Computed values

Formula & Space group & Case & Theory & Remark & Result & expt. \\
\hline
Ag4In5 & - & (100) film, about 10 Å thick, with Au for the outermost In & PBEsol & doubtful: the cells may differ in a second way, such as a distortion that only some of them made, so their differences needn't come from the stated change & DOS within ~0.2 eV of E$_{F}$ 0.443 states/eV per atom & - \\
orthorhombic CuGeO3 & Pmma & - & PBEsol+D3(BJ) & not the ground state; doubtful & calculated largest eigenvalue gap in the neighborhood of the Fermi level 0.310 eV; calculated gap between the highest occupied and lowest unoccupied levels 0.310 eV & band gap 3.5 eV (orthorhombic chain germanate, optical absorption) \\
Ni$_{6}$SnGeSe$_{8}$ & Imm2, orthorhombic & - & HSE06 & - & calculated energy gap 0.0 eV & - \\
La$_{3}$Pt$_{2}$Pd$_{2}$Ge$_{4}$ & Immm, orthorhombic & neutral missing lanthanum atom (14-fold site), periodic cell with 33 atoms & r²SCAN & - & DOS within ~0.4 eV of E$_{F}$ 0.591 states/eV per atom & - \\
YS2 & P21/c & (001) surface, 11.6 Å film & TM & - & electron affinity χ 3.8 eV & - \\
Ba$_{2}$LaRhO$_{6}$ & Fm$\bar{3}$m, cubic & - & PBEsol+DMFT & - & maximum dynamically screened moment of a d shell in the paramagnetic state 1.429 Bohr magnetons; largest instantaneous d-shell moment m$_{inst}$ 1.913 Bohr magnetons & - \\
Y2Ru3CoSi4 & P-4m2 & neutral Ru vacancy (site 2 of 3), 30-atom cell & HSE03 & - & DOS within ~0.4 eV of E$_{F}$ 0.377 states/eV per atom & - \\
CaAu4P2 & P42/mnm & - & PBEsol & - & enthalpy of formation -0.3 eV atom⁻¹ & - \\
In$_{2}$Ga$_{2}$Te$_{3}$S$_{3}$ & Cm, monoclinic & - & r²SCAN & - & directional harmonic mean hole mass ⟨1/m$_{h}$*⟩⁻¹ 0.449 m₀; median energy of optical excitations 4.617 eV & - \\
Sr$_{2}$Zn$_{4}$AlGe$_{3}$ & P$\bar{4}$m2, tetragonal & neutral missing zinc atom (site 1 of 3), periodic cell with 30 atoms & AM05 & - & DOS within ~0.4 eV of E$_{F}$ 0.290 states/eV per atom & - \\
TiMnSb & P4/nmm, tetragonal & (100) slab, film thickness 6.1 Å & PBEsol & doubtful & magnetization M 0.3 μ_B/atom & - \\
SrNbO3 & Pnma & - & HISS & - & calculated energy gap 0.0 eV & - \\
anatase TiO$_{2}$ & I4$_{1}$/amd, tetragonal & arsenic-for-oxygen substitution, site fraction 1/20 & PBEsol & - & substitutional energy 7.5 eV & - \\
TiMoSi & P$\bar{6}$2m, hexagonal & (10$\bar{1}$0) slab, film thickness 17.8 Å & HSE06 & doubtful: it includes the strain energy of another functional's geometry & γ$_{surf}$ 2.6 J/m2 & - \\
BaAl2Ge2 & I4/mmm & (101) surface, 16.1 Å film & PBEsol & - & average nearest-neighbor distance 2.731 Å; film thickness t from the outermost nuclear positions 14.87 Å; minimum interatomic distance 2.496 Å & - \\
Mg3Rh2PdIn3 & P-62m & - & SG4 & - & DOS within ~0.4 eV of E$_{F}$ 0.442 states/eV per atom & - \\
IrRhCoAl$_{3}$ & P4mm, tetragonal & (110) slab, film thickness 4.2 Å & HSE06 & doubtful & DOS within ~0.2 eV of E$_{F}$ 0.377 states/eV per atom & - \\
BaPb$_{2}$SrO$_{4}$ & Cmmm, orthorhombic & - & MACE-MPA-0 (machine-learned potential) & doubtful: the cell and its end members may not have kept one structure & mixing energy relative to Ba$_{3}$SrO$_{4}$ and Pb$_{3}$SrO$_{4}$ in the Cmmm structure -21.72 meV/atom & - \\
Mg$_{2}$Mo$_{3}$O$_{8}$ & P6$_{3}$mc, hexagonal & - & PBEsol & doubtful: a label or description may not fit the structure that was computed & DOS within ~0.4 eV of E$_{F}$ 0.078 states/eV per atom & - \\
MoRu$_{4}$Al$_{3}$ & I4/mmm, tetragonal & silver-for-ruthenium substitution, site fraction 1/16 & PET-MAD-S 1.6 (machine-learned potential) & - & substitutional energy 1.6 eV & - \\
Pd$_{5}$CuAs & P4/mmm, tetragonal & - & AM05 & - & DOS within ~0.4 eV of E$_{F}$ 0.670 states/eV per atom & - \\
BaAg & - & (010) surface slab, roughly 10 Å in thickness, outermost Ag sites occupied by Au & optB88-vdW & - & DOS within ~0.2 eV of E$_{F}$ 0.638 states/eV per atom & - \\
LaSc$_{3}$O$_{6}$ & R3, rhombohedral & - & MACE-MPA-0 (machine-learned potential) & - & V/N 13 Å³ per atom & - \\
rock-salt SrTe & Fm-3m & - & PBEsol & - & lattice parameter a 6.614 Å; theoretical density 4.940 g/cm³; average nearest-neighbor distance 3.307 Å; Te–neighbour distance averaged over the 6 closest atoms 3.307 Å & a = 6.66 Å (cF8), density 4.83 g/cm³ (rock-salt) \\
VNi$_{2}$Te$_{3}$ & P2$_{1}$/m, monoclinic & neutral tellurium-on-nickel antisite defect (8-fold site), relative to the pure elements, supercell of 24 atoms & LDA & doubtful: it includes the strain energy of another functional's geometry & formation enthalpy 1.7 eV & - \\
ScTiIr & Pnma, orthorhombic & - & r²SCAN & - & enthalpy of formation -0.9 eV atom⁻¹ & - \\
YNi4As2 & P42/mnm & neutral Y vacancy, 28-atom cell, from the pure elements & HSE06 & doubtful: it includes the strain energy of another functional's geometry & formation enthalpy 4.1 eV & - \\
PNO & I2$_{1}$2$_{1}$2$_{1}$, orthorhombic & neutral missing nitrogen atom, periodic cell with 48 atoms & PBEsol & - & net magnetic moment of the simulation cell (spin only) 1 Bohr magnetons; largest on-site spin moment 0.111 Bohr magnetons & - \\
HfMoN$_{2}$ & P$\bar{6}$m2, hexagonal & (11$\bar{2}$0) slab, film thickness 5.9 Å & PET-OMAD-S (machine-learned potential) & - & γ$_{surf}$ 2.3 J/m2 & - \\
InSiTe$_{3}$ & - & neutral missing tellurium atom in a sheet, periodic cell with 30 atoms & HSE06 & doubtful & electron affinity χ 4.2 eV & - \\
ScZr$_{2}$Zn$_{6}$ & P6/mmm, hexagonal & - & r²SCAN & - & V/N 17 Å³ per atom & - \\
InAl2Se3 & C2/m & - & r2SCAN+D3(BJ) & - & V/N 27 Å³ per atom & - \\